As measured, AgAsO3 (Pca21) has a volume of 13.57 Å³/atom (diffraction). At the r²SCAN level, AgAsO3 [C2/m, monoclinic] shows an atomic volume of 12 A^3/atom.
According to r²SCAN, MgRu2Ge [Fm-3m] has an atomic volume of 14 A^3/atom.
According to r2SCAN+U, Rb2MnCl2F4 [I4/mmm, tetragonal] has an atomic volume of 20 A^3/atom.
At the r2SCAN+rVV10 level, MgV4S5 [P-1, triclinic] shows an atomic volume of 16 A^3/atom.
In the lab, Lu2(CN2)3 (R32) shows a volume of 15.16 Å³/atom (293 K, diffraction). At the r²SCAN level, Lu2(CN2)3 [R32, rhombohedral] shows an atomic volume of 15 A^3/atom.
In the lab, BaSi2O2N2 (Pbcn) shows a volume of 13.27 Å³/atom (diffraction). According to r²SCAN, BaSi2O2N2 [Cmc21] has an atomic volume of 13 A^3/atom.
Experimentally, Li3SbO4 (P2/c) has a volume of 9.49 Å³/atom (293 K, diffraction). According to r²SCAN, Li3SbO4 [I4/mmm] has an atomic volume of 9 A^3/atom.
As measured, MoN (P63mc) has a volume of 10.01 Å³/atom (diffraction). At the GGA-PBEsol level, MoN [P-6m2, hexagonal] shows an atomic volume of 10 A^3/atom.
At the r²SCAN level, MgNi3O4 [Pm-3m, cubic] shows an atomic volume of 9 A^3/atom.
According to r²SCAN, Tm3In [Pm-3m, cubic] has an atomic volume of 27 A^3/atom.
According to GGA-PBE, Mg2FeWO6 [R3] has an atomic volume of 11 A^3/atom.
At the r²SCAN level, ScZrF6 [R-3m, rhombohedral] shows an atomic volume of 17 A^3/atom.
Measurements on ZnSO4 (Pnma) find a volume of 11.48 Å³/atom (diffraction). At the HSE level, ZnSO4 [C2221] shows an atomic volume of 15 A^3/atom.
According to GGA-PBE, Heusler Co2MnSb [Fm-3m] has an atomic volume of 14 A^3/atom.
According to r²SCAN, Li2MgTa2O7 [P-1, triclinic] has an atomic volume of 12 A^3/atom.
According to GGA-PBE, ThPd3 [Pm-3m, cubic] has an atomic volume of 19 A^3/atom.